First-principles data

At the DFT (r2SCAN) level, cubic La2Sn2O7 in Fd-3m shows a hydrogenic donor binding energy of 23.11 meV, an effective donor Bohr radius aD of 18.5 angstrom and a static permittivity εs in the screened Coulomb potential of a point charge of 16.7.
At the r2SCAN, against HSE06's band edges level, a Sn dopant on a Ga site in tetragonal CuBe2GaS4 in I-42m shows an EC − ED of 1.42 eV, an acceptor charge transition level referenced to the VBM of 2.38 eV and an energy separation between the deepest defect level and the nearest band edge of 1.42 eV.
At the DFT (r2SCAN) level, the (-111) surface of Y24Al7TcO48 in P1 shows a specific surface energy of 1.12 J m-2.
According to DFT (r2SCAN), orthorhombic CaSiO3(130) in Imma has a specific surface energy of 1.01 J m-2.
At the DFT (r2SCAN) level, a neutral O vacancy in Y2NiMnO6 in P21/c shows a vacancy-induced change in total magnetic moment of 0.00 μ_B.
According to r2SCAN+U+rVV10, monoclinic KGdCuO3 in P21/m has a formation energy per atom of -2.16 eV/atom.
According to DFT (r2SCAN), a neutral vacant Ca site in orthorhombic CaPtGe in Pnma (Ca-rich limit) has a ΔEf of 3.22 eV.
At the DFT (r2SCAN) level, orthorhombic Sr3Bi2O in Pbam shows a rigidity modulus of 21 GPa and a modulus of elasticity in tension of 52 GPa.
In the lab, BiVO4 (I41/amd) shows a highest zone-centre phonon of 858 cm⁻¹ (Raman). At the r2SCANh level, tetragonal zircon BiVO4 in I41/amd (remark: without LO-TO splitting) shows a top zone-centre optical mode of 897 1/cm.
According to hybrid DFT (HSE06), monoclinic Sr4V4O11 in Pm has a calculated smallest direct band-gap energy Eg,dir of 2.01 eV, a calculated density of 5.15 g/cc and a formation energy ΔEcp relative to the most competing phases of 44 meV/atom.
According to hybrid DFT (HSE06), BiAsO4 in I41/a has a calculated smallest direct band-gap energy Eg,dir of 4.57 eV and a calculated fundamental gap including spin–orbit effects of 3.87 eV.
According to r2SCANh, orthorhombic YAsS in Pnma has a net magnetization of 0.00 Bohr magnetons per atom.
According to DFT (PBEsol), hexagonal Nb5N6 in P63/mcm has a net magnetization of 0.00 Bohr magnetons per atom.
At the r2SCAN+rVV10 level, trigonal Mg2HgTe3 in P3m1 shows a volume of 33.9 Å3/atom.
At the RPBE level, tetragonal Ti3O4(100) in I4/mmm shows a H adsorption energy (RPBE) of 0.08 eV.
According to DFT (r2SCAN), orthorhombic Ti5VRh6 in Immm has a largest atomic magnetic moment of 1.61 μ_B, a saturation magnetization of 0.00 T, an absolute DOS spin polarization at EF of 0.00 % and a FM stabilisation energy against the most favourable competing order of -25 meV per magnetic atom.
At the DFT (r2SCAN) level, a dilute Tl solute in ScZr5N4 in C2/m shows an enthalpy of solution of Tl substituting for Zr of 2.61 eV, a solution energy of Tl on the Zr site at saturation of 3.07 eV and a relaxation volume of Tl on the Zr site of 1.7 Å3.
At the hybrid DFT (HSE06) level, monoclinic (N3S4)(NO3) in P21/c shows a calculated smallest direct band-gap energy Eg,dir of 2.77 eV.
At the r2SCAN+rVV10 level, tetragonal Cd4TeSe2S in I-42m shows a volume of 28.9 Å3/atom.
At the DFT (PBEsol) level, cubic BaTh31 in Pm-3m shows a net magnetization of 0.00 Bohr magnetons per atom.
According to RPBE, trigonal MnFe2Co3(10-12) in P-3m1 (slab: large) has a N adsorption energy (RPBE) of -0.94 eV, an O adsorption energy (RPBE) of -0.60 eV and a nitrogen adsorption energy minus oxygen adsorption energy calculated with the RPBE functional of -0.34 eV.
At the DD-RSH-CAM with spin-orbit coupling level, Rb2ZnSnTe4 in I-42m shows a calculated electronic band gap of 1.79 eV.
At the the study of a defect (r2SCAN, against HSE06's band edges) level, an In dopant on a Cd site in tetragonal MgCdSi2As4 in I-4 shows a mid-gap defect formation energy in the most favourable chemical-potential limit of 0.36 eV and a defect formation energy at mid-gap on the lowest-energy site under the most favorable growth conditions of 0.36 eV.
According to hybrid DFT (HSE06), AlSiS in R-3m has a calculated electronic band gap of 1.55 eV.
At the DFT (r2SCAN) level, orthorhombic Hf3CN2(010) in Immm shows a r2SCAN E_ads(NH3, molecular) of -0.85 eV.
At the DFT (r2SCAN) level, tetragonal Nb5Ge3(111) shows a specific surface energy of 2.10 J m-2.
At the a fit to the RPA's screening (on r2SCAN's bands) level, edgarbaileyite (Hg6Si2O7) shows an inverse screening length of 1.28 Å⁻¹.
According to r2SCAN+rVV10, tetragonal Sc2InSe in P4/nmm has a formation energy per atom of -1.03 eV/atom.
According to r2SCAN+rVV10, Th2Os2Ga in C2/c has a calculated density of 14.07 g/cc, a formation energy ΔEcp relative to the most competing phases of -14 meV/atom, an E_coh per atom of 7.02 eV/atom and a density of states at the Fermi level of 0.63 per eV per atom.
At the DFT (r2SCAN) level, the (21-31) surface of Nb3Mo3AlSn in R3 shows a specific surface energy of 2.47 J m-2.
At the r2SCANh level, tetragonal Mg3Zn12GeSe16 in I-4m2 shows a net magnetization of 0.00 Bohr magnetons per atom.
According to hybrid DFT (HSE06), cubic RhSbS in P213 has a volume of 18.2 Å3/atom.